CuCl2 (P21/c); DFT (LDA) (remark: doubtful: it relaxed to a cell whose proportions differ from the given one's by over 8%); volume 18 Å^3/atom [lab value: CuCl2 (C2/m): volume = 21.92 Å³/atom (diffraction)]
NiRh2 (Immm); MACE-MPA-0 (machine-learned potential); formation energy 0.0 eV per atom
Lu3Ni2Ge2 (Pbcm); DFT-PBE; volume 19 Å^3/atom
GeSe6Sn2 (P-31m), biaxial ε∥ = +1.2%, (0001) plane; r²SCAN+D3(BJ); total energy per atom referenced to zero strain 3.058 meV per atom; average in-plane stress (tensile positive) 1.627 GPa
Cd3SSe2 (Cm); vdW-DF-C09; harmonic average of the effective mass of holes over crystal directions 0.255 m0
CdHg2SeTe2 (P3m1), +1.8% shear strain between [1-100] and [11-20]; DFT-PBE; lowest Γ-point phonon frequency excluding acoustic modes (imaginary reported as negative) 19.89 cm⁻¹
ordered In0.5Al0.5N (Pmc21), biaxial ε∥ = +0.8%, (001) plane; DFT-PBE; lowest Γ-point phonon frequency excluding acoustic modes (imaginary reported as negative) 94.38 cm⁻¹
H2NbSc (Pmmm), +3.6% biaxial strain in (100), no Poisson relaxation; DFT-PBEsol; near-Fermi-level density of states (DOS, window half-width ≈ 0.2 eV) 0.476 states/eV per atom
SiCO4 (C2); DFT-PBE; effective mass of electrons 3.32 m0
Heusler AgAuZn2; vdW-DF-cx; calculated Eg 0.0 eV
C2NbSi2Sn (P3m1); PET-OMat-S (machine-learned potential); single-crystal elastic constant C11 165.7 GPa; single-crystal elastic constant C12 125.4 GPa; single-crystal elastic constant C13 80.82 GPa; single-crystal elastic constant C33 331.6 GPa; single-crystal elastic constant C44 -126.5 GPa
Al2AsIn2N3 (Pm); DFT-PBEsol; distance from arsenic to the closest atom in its first coordination shell 2.342 angstrom; longest As–X distance (X = first-shell neighbor) 2.554 angstrom
Ga2GeSiO7 (Cm), on the lattice of In2GeSiO7; DFT-r2SCAN (remark: doubtful); harmonic average of the effective mass of holes over crystal directions 3.111 m0
Co3La2 (Cmce), uniaxial [001] strain of +1.6%; r²SCAN+rVV10; near-Fermi-level density of states (DOS, window half-width ≈ 0.2 eV) 0.878 states/eV per atom; spin polarisation near the Fermi level -29.03 %; largest local magnetic moment (spin contribution) 1.289 μB [lab value: unstrained Co3La2 (Cmce): ordered moment = 0.35 μB (powder, for Co, neutron diffraction)]
wurtzite AlN (P63mc), -1% biaxial strain in the (0001) plane; DFT-PBE; volume 11 Å^3/atom [lab value: unstrained AlN (P63mc): volume = 10.43 Å³/atom (diffraction)]
N3Sc2Y (Immm); MACE-MPA-0 (machine-learned potential); incompressibility 188 GPa
In2AlNAs2 (Imm2); DFT-r2SCAN; longest In–X distance (X = first-shell neighbor) 2.578 angstrom
GeSiO4 (Cmmm); DFT-r2SCAN; harmonic average of the effective mass of holes over crystal directions 1.270 m0
CoPtCu2 (P2/m); MACE-MPA-0 (machine-learned potential); incompressibility 175 GPa
FO2Ta (P42/mmc), biaxial ε∥ = -2.4%, (100) plane; HSE06@PBE; calculated Eg 4.0 eV [lab value: unstrained FO2Ta (perovskite-type with empty A site, Pm-3m): band gap = 4.1 eV (powder, diffuse reflectance)]
CoNi4Pt2Ru (Pmmm); DFT-PBEsol; calculated Eg 0.0 eV
K4P2Zn (C2221); DFT-PBEsol; volume 31 Å^3/atom [lab value: K4P2Zn (R-3m): volume = 34.53 Å³/atom (diffraction)]
ordered Sn0.125Si0.875 (Pm); GFN1-xTB (tight binding); volume 23 Å^3/atom
ordered Ge0.25Si0.75 (P3m1), biaxial ε∥ = -2.4%, (0001) plane; GW (G0W0@PBE); calculated direct gap Eg,dir 1.607 eV
AsFeS (P21/c); DFT-PBE (remark: doubtful); harmonic average of the effective mass of holes over crystal directions 2.246 m0
LaMg2Ni9 (R-3m), biaxial ε∥ = +0.5%, (0001) plane; optB88-vdW (remark: doubtful); net magnetization 0.1 μB per atom
InGaSSe (P3m1), +2.4% biaxial strain in the (0001) plane, other dimensions held; r²SCAN+D4; calculated Eg 0.7 eV
CoFe4 (Fmmm), biaxial ε∥ = +2%, (001) plane; DFT-PBEsol (remark: doubtful); near-Fermi-level density of states (DOS, window half-width ≈ 0.2 eV) 0.800 states/eV per atom; total energy per atom referenced to zero strain 9.086 meV per atom
TiP-type AsZr (P63/mmc); DFT-r2SCAN; near-Fermi-level density of states (DOS, window half-width ≈ 0.2 eV) 0.329 states/eV per atom
HfO6Pb2Sn (I4mm), at 4 gigapascals; mBJ; harmonic average of the effective mass of holes over crystal directions 0.741 m0
BaAl2HfO6 (I-42m); DFT-PBEsol; volume 11 Å^3/atom
CuAlTi2O6 (P4/mmm); DFT-PBE (remark: doubtful); near-Fermi-level density of states (DOS, window half-width ≈ 0.2 eV) 0.072 states/eV per atom